silver indium telluride [P$\bar{4}$m2] by PET-MAD-S 1.6 (machine-learned potential) → formation energy -0.37 eV per atom; vs experiment: AgInTe2 (I-42d): formation enthalpy = -115 kJ/mol, or -0.298 eV per atom (at 298 K, by electromotive force measurements)
Fr$_2$GeCl$_4$ [I4/mmm] by DFT-r2SCAN → hole mass (harmonic mean over directions) 0.241 m_e
Mg2ZnCu2O5 [Imm2] by DFT-r2SCAN → formation energy -1.63 eV per atom
MgAgInSe3 [Cm] by optB86b-vdW → computed band gap 0.21 eV
RhInSn [Ima2] by DFT-r2SCAN (remark: doubtful) → energy of mixing from RhSn2 and RhIn2 in the I4/mcm structure 4.853 meV/atom
TiGe$_2$O$_6$ [P$\bar{3}$1m] by SevenNet-l3i5 (machine-learned potential) → lowest optical phonon at the zone centre (negative if imaginary) 151.6 cm⁻¹
Ba2SrPbTe4 [P2/m] by vdW-DF-cx → computed smallest direct gap 2.256 eV
PtRu$_4$Ti$_3$ [Pmmm] by DFT (LDA) (remark: doubtful: it includes the strain energy of another functional's geometry) → formation energy -0.49 eV per atom
Sc2Pd2AgAu [Amm2] by HSE12s → density of states within about 0.2 eV of the Fermi level 0.485 states/eV per atom
In$_2$PtLi [Fm$\bar{3}$m] by DFT-r2SCAN → lowest optical phonon at the zone centre (negative if imaginary) 109.7 cm⁻¹, electron-phonon coupling constant λ 0.403, electrons' mean free path at 300 K 13.96 nm
Ni$_3$Mg$_2$As [R$\bar{3}$m] by DFT (LDA) → density of states within about 0.2 eV of the Fermi level 0.520 states/eV per atom
CuNiIrBa [R3m], +1.6% biaxial strain in the (0001) plane, other dimensions held by mBEEF → computed band gap 0.00 eV
NiO2 [P63mc], -1.5% biaxial strain in the (0001) plane by r2SCAN+D3(BJ) → lowest optical phonon at the zone centre (negative if imaginary) 33.99 cm⁻¹
zirconium monosilicide [Fm$\bar{3}$m] by DFT-PBEsol → density of states within about 0.2 eV of the Fermi level 0.247 states/eV per atom, mean Fermi velocity 4.493 10⁵ m/s, Drude plasma energy (mean over directions) 2.663 eV, resistivity times mean free path, ρλ (mean over directions) 35.26 10⁻¹⁶ Ω m², energy relative to the Cmcm structure 279.8 meV/atom
Ru$_3$V$_2$ [I4/mmm] by DFT-PBEsol → bulk modulus 267 GPa
PdRb$_2$S$_2$ [Immm], +1% uniaxial strain along [100], other dimensions held by DFT-r2SCAN → energy relative to the unstrained cell 0.847 meV/atom, uniaxial stress, positive in tension 1.017 GPa